Computed values

formula; symmetry; system; lab value; theory; remark; calculated band gap [eV]
β-Ge3N4; P63/m; (0001) surface, 7.8 Å film; -; PBE0@PBE; -; 2.51
Mo2Fe; -; film, in (001) orientation,, parent-cubic {110} orientation, with a thickness of about 13 Å; -; PW91; -; 0.00
CeLaAl2Si2; Imm2, #44; -; -; PBEsol; -; 0.00
ordered CaSe0.5Te0.5(11-20) surface; R-3m, #166; t_film = 6.5 Å; -; HSE06; -; 1.79
Ga2SeS; P-3m1; sheet, 4 layers; -; HSE06@PBE; -; 2.23
4H-SiC; -; -; band gap 3.26 eV (4H, indirect); optB88-vdW; -; 2.38
C40 CrSi2(0001) surface; -; t_film = 12.6 Å; bulk CrSi2 (hexagonal C40, P6222): band gap 0.4 eV (quoted from earlier experiments); HSE06; doubtful; 0.56
Sr2TiSnO6; I4/m, #87; -; -; HSEsol; -; 4.57
NiPt; R-3m; (11-20) surface, 5.4 Å film; bulk Pt0.5Ni0.5 (alloy, disordered fcc, Fm-3m): band gap 0 eV (a metal, no gap); LDA; -; 0.00
MnP-type PdGe(010) surface; -; t_film = 7.1 Å; -; r2SCAN+rVV10; -; 0.00
YbTe; -; film, in (001) orientation,, slab thickness of about 12 Å; -; HSEsol; -; 1.03
GaSb; -; (10-10) film, about 8 Å thick, with As for the outermost Sb; -; PBE0@PBE; -; 1.93
ordered Hf0.5Ti0.5O2(100) surface; C2, #5; t_film = 7.3 Å; Hf0.5Ti0.5O2 (orthorhombic, Pbcn): optical gap 3.42 eV (film, as deposited, indirect allowed transition, XPS Hf:Ti 0.48:0.52, optical absorption); PBE; -; 3.05
In2GaSb3(100) surface; I-4m2, #119; t_film = 4.5 Å; -; LDA; -; 0.75
FeSi-type RuGe(001) surface; -; t_film = 4.8 Å; bulk RuGe (B20 cubic, P213): band gap 0.15 eV (ceramic, electrical resistivity); r2SCAN+rVV10; -; 0.00
TaNbO5; Cm; -; -; AM05; -; 1.92